DFT results

orthorhombic TiSi<sub>3</sub>C<sub>4</sub> (Pmm2) (+1% isotropic strain within the (001) plane) was studied in r2SCAN (remark: without LO-TO splitting), where its ω<sub>max</sub>(Γ) equals 839 cm-1. Within HISS, Ti3InO (Pm-3m) is found to have a total magnetic moment per atom of 1.00 μB per atom. Within HSE06, cubic MgPbF<sub>6</sub> (Fm-3m) is found to have a density of 4.346 g/cm^3, a mean nearest-neighbour distance of 1.994 Å, an a of 8.083 Å and an average nearest-neighbor distance at the 6-coordinate Pb site of 2.056 Å. cubic Ta<sub>3</sub>Ru (Fm-3m) was studied in PBEsol, where its mean atomic volume equals 16.3 Å³/atom. Within PBEsol, Cs2LiAlCl6 (Fm-3m) (+0.75% biaxial strain in the (111) plane) (remark: without LO-TO splitting) is found to have an ω<sub>max</sub>(Γ) of 335 cm-1. monoclinic Ca<sub>4</sub>La<sub>3</sub>YZn<sub>4</sub> (Cm) was studied in SevenNet-0 (machine-learned potential), where its polycrystalline shear wave velocity equals 1.671 km/s and its Debye temperature from elastic constants equals 180.0 K. Within HSE06, D019 Fe<sub>3</sub>Ga (P6<sub>3</sub>/mmc) (-0.8% uniaxial deformation along [0001]) is found to have a N(E) within ~0.2 eV of E<sub>F</sub> of 0.387 states/eV per atom, a spin polarisation of the electronic states near the Fermi level of -29.41 % and a largest atomic spin magnetic moment of 3.089 μ_B. Experimentally, unstrained Fe3Ga (Fm-3m) has an ordered moment of 2.5 μB (for Fe). Within r²SCAN+rVV10, FrBiBr6 (R-3) (+1.5% biaxial strain in the (11-20) plane) is found to have a mean atomic volume of 35.8 Å³/atom. rhombohedral Ba<sub>2</sub>AgP (R-3m) was studied in PBEsol, where its mean atomic volume equals 36.8 Å³/atom. Within HSE06, cubic Pt<sub>7</sub>Sn (Fm-3m) is found to have a K<sub>0</sub> of 248 GPa. trigonal Na<sub>2</sub>CaO<sub>2</sub> (P-3m1) was studied in PBEsol (remark: doubtful), where its harmonic mean of the directional hole effective masses equals 1.887 m_0. SrMn2Bi2 (P-3m1) (on the lattice of CaMn2Bi2) was studied in SCAN, where its N(E) within ~0.2 eV of E<sub>F</sub> equals 0.318 states/eV per atom, its spin polarisation of the electronic states near the Fermi level equals -64.25 % and its largest atomic spin magnetic moment equals 4.398 μ_B. Within MACE-MPA-0 (machine-learned potential), AcNaPb₂Se₄ (#139) is found to have a ΔH<sub>f</sub> of -1.16 eV/atom. rhombohedral SrMgAg<sub>2</sub> (R-3m) was studied in MACE-MPA-0 (machine-learned potential), where its lowest Γ-point phonon frequency excluding acoustic modes (imaginary reported as negative) equals 74.35 cm-1. Within PET-OMAD-S (machine-learned potential), trigonal ZrGeC<sub>2</sub> (P3m1) is found to have a K<sub>0</sub> of 148 GPa. Within LDA, rhombohedral Cd<sub>3</sub>Mg<sub>4</sub>S<sub>6</sub>Se (R3m) is found to have a m<sub>e</sub>* of 0.17 m_0. trigonal Mg<sub>2</sub>Hg<sub>3</sub>Zn<sub>3</sub>Te<sub>8</sub> (P3m1) was studied in PBEsol, where its c<sub>44</sub> equals 11.74 GPa, its isotropic Poisson ratio (VRH) equals 0.343, its longitudinal sound speed in the polycrystalline material equals 3.189 km/s, its polycrystalline shear wave velocity equals 1.561 km/s and its Debye temperature from elastic constants equals 164.9 K. Y3Pt2Zn (P4/mmm) was studied in HISS, where its mean atomic volume equals 21.6 Å³/atom. hexagonal Ir<sub>2</sub>Cu<sub>3</sub>Al<sub>3</sub> (P-62m) was studied in SCAN+rVV10, where its calculated bandgap equals 0.00 eV. Within HSE06, tetragonal CoNiZn<sub>2</sub> (P4/mmm) is found to have a ΔH<sub>f</sub> of -0.22 eV/atom. Na3LiB2F10 (C2/m) was studied in r²SCAN+D3(BJ), where its relative permittivity ε<sub>r</sub> (electronic contribution, averaged over directions) equals 1.720 and its isotropically averaged refractive index n(λ → ∞) equals 1.312. rhombohedral Ag<sub>3</sub>AuSe<sub>2</sub> (R32) was studied in PBEsol, where its c<sub>33</sub> equals 180.6 GPa, its c<sub>44</sub> equals 7.16 GPa, its isotropic Poisson ratio (VRH) equals 0.425, its longitudinal sound speed in the polycrystalline material equals 3.101 km/s, its polycrystalline shear wave velocity equals 1.122 km/s and its Debye temperature from elastic constants equals 136.8 K. Within HSE06, tetragonal CdZnGe<sub>2</sub>P<sub>4</sub> (I-4) (remark: doubtful: it includes the strain energy of another functional's geometry) is found to have a ΔH<sub>f</sub> of -0.21 eV/atom. orthorhombic BeZnTeSe (Pmc2<sub>1</sub>) was studied in PBEsol, where its relative permittivity ε<sub>r</sub> (electronic contribution, averaged over directions) equals 7.519 and its isotropically averaged refractive index n(λ → ∞) equals 2.742.